{"compound": "scheelite-type YVO4", "space_group": "I41/a", "method": "HISS", "calculated maximum gap around the Fermi energy [eV]": 5.380, "calculated E_LUMO − E_HOMO [eV]": 5.380, "measured": "YVO4 (I41/amd): band gap = 3.78 eV (optical absorption)"}
{"compound": "Cd3MgSe4", "space_group": "P3m1", "system": "neutral v_Cd (site 2 of 3), supercell size: 32 atoms", "method": "r2SCAN", "remark": "doubtful: the moment doesn't fit the electron count, so bands are partly filled on this k-mesh", "calculated maximum gap around the Fermi energy [eV]": 1.378, "calculated E_LUMO − E_HOMO [eV]": 0.000}
{"compound": "orthorhombic AgCNS", "space_group": "Pnnm", "method": "GW (G0W0 from r²SCAN)", "calculated maximum gap around the Fermi energy [eV]": 3.819, "calculated E_LUMO − E_HOMO [eV]": 3.819, "measured": "AgCNS (C2/c): band gap = 3.4 eV (powder, nanostructure, diffuse reflectance)"}
{"compound": "Zn5MgSeTe5", "space_group": "P3m1", "method": "HSE06", "calculated maximum gap around the Fermi energy [eV]": 2.206, "calculated E_LUMO − E_HOMO [eV]": 2.206}
{"compound": "Ga4P3Sb", "space_group": "Amm2", "system": "Te substituting for Sb, 1 in 4", "method": "HSE06", "calculated maximum gap around the Fermi energy [eV]": 0.937, "calculated E_LUMO − E_HOMO [eV]": 0.000}
{"compound": "MgCd5S2Se4", "space_group": "R3", "method": "GW (G0W0 from r²SCAN)", "calculated maximum gap around the Fermi energy [eV]": 2.151, "calculated E_LUMO − E_HOMO [eV]": 2.151}
{"compound": "indium(III) phosphide (InP)", "method": "HSE06", "calculated maximum gap around the Fermi energy [eV]": 1.376, "calculated E_LUMO − E_HOMO [eV]": 1.376, "measured": "band gap = 1.3 eV (300 K)"}
{"compound": "Cd6S4SeTe", "space_group": "P1", "method": "EV93", "calculated maximum gap around the Fermi energy [eV]": 0.990, "calculated E_LUMO − E_HOMO [eV]": 0.990}
{"compound": "TiHf2GeO8", "space_group": "P2/m", "system": "neutral F_i, supercell size: 24 atoms", "method": "HSE06", "calculated maximum gap around the Fermi energy [eV]": 2.045, "calculated E_LUMO − E_HOMO [eV]": 1.352, "M_tot per cell [μ_B]": 1, "maximum atom-resolved spin moment [μ_B]": 0.339}
{"compound": "La2RbCsO4", "space_group": "P-6m2", "method": "DD-r²SCANH", "calculated maximum gap around the Fermi energy [eV]": 5.617, "calculated E_LUMO − E_HOMO [eV]": 5.617}
{"compound": "Hf2S3Se", "system": "2D slab", "method": "HSE06", "calculated maximum gap around the Fermi energy [eV]": 1.854, "calculated E_LUMO − E_HOMO [eV]": 1.854}
{"compound": "ZnAg2SiO4", "space_group": "Pc", "method": "N12", "calculated maximum gap around the Fermi energy [eV]": 0.982, "calculated E_LUMO − E_HOMO [eV]": 0.982}
{"compound": "SnGe3Si6", "space_group": "Imm2", "method": "HSE06", "calculated maximum gap around the Fermi energy [eV]": 0.610, "calculated E_LUMO − E_HOMO [eV]": 0.610}
{"compound": "GaRbSbH", "space_group": "P3m1", "system": "neutral Ne_i, supercell size: 36 atoms", "method": "TPSS", "calculated maximum gap around the Fermi energy [eV]": 0.792, "calculated E_LUMO − E_HOMO [eV]": 0.792}
{"compound": "chalcopyrite copper indium sulfide", "system": "Ag_In, site fraction 1/8", "method": "r²SCAN+rVV10", "calculated maximum gap around the Fermi energy [eV]": 0.415, "calculated E_LUMO − E_HOMO [eV]": 0.000, "measured": "undoped CuInS2 (tetragonal, I-42d): band gap = 1.5 eV (direct)"}
{"compound": "Ga3N2P", "space_group": "Cm", "system": "As_N (site 3 of 4), site fraction 1/12", "method": "r²SCAN+D3(BJ)-ATM", "calculated maximum gap around the Fermi energy [eV]": 0.569, "calculated E_LUMO − E_HOMO [eV]": 0.569}
{"compound": "Tl5Nb2S4Cl9", "space_group": "Immm", "method": "HSE06", "calculated maximum gap around the Fermi energy [eV]": 2.693, "calculated E_LUMO − E_HOMO [eV]": 2.693}
{"compound": "cubic perovskite potassium tantalum oxide", "system": "Ca_K, site fraction 1/8", "method": "r2SCAN", "calculated maximum gap around the Fermi energy [eV]": 2.787, "calculated E_LUMO − E_HOMO [eV]": 0.000, "measured": "undoped KTaO3 (perovskite, cubic, Pm-3m): band gap = 3.65 eV (77 K, second of two analyses, Faraday effect)"}
{"compound": "β-gallium(II) sulfide", "space_group": "P6_3/mmc", "system": "Mn_Ga, site fraction 1/16", "method": "r2SCAN", "calculated maximum gap around the Fermi energy [eV]": 1.015, "calculated E_LUMO − E_HOMO [eV]": 0.306, "measured": "undoped GaS (P63/mmc): band gap = 2.5 eV"}
{"compound": "pyrochlore indium disilicate", "method": "HSE06", "calculated maximum gap around the Fermi energy [eV]": 3.709, "calculated E_LUMO − E_HOMO [eV]": 3.709}
{"compound": "AgK2As", "space_group": "Cmcm", "method": "HSE06", "calculated maximum gap around the Fermi energy [eV]": 1.827, "calculated E_LUMO − E_HOMO [eV]": 1.827}
{"compound": "lanthanum stannate pyrochlore", "method": "vdW-DF2", "calculated maximum gap around the Fermi energy [eV]": 2.998, "calculated E_LUMO − E_HOMO [eV]": 2.998, "measured": "band gap = 4.5 eV (pyrochlore)"}
{"compound": "InNH5OF4", "space_group": "P-1", "system": "neutral F vacancy (site 1 of 4), 24-atom cell", "method": "r2SCAN", "calculated maximum gap around the Fermi energy [eV]": 2.977, "calculated E_LUMO − E_HOMO [eV]": 0.580}
{"compound": "Sr5Cu2O8", "space_group": "I4/mmm", "system": "neutral Sr vacancy (site 1 of 2), 45-atom cell", "method": "DD-RSH-CAM", "remark": "doubtful", "calculated maximum gap around the Fermi energy [eV]": 1.427}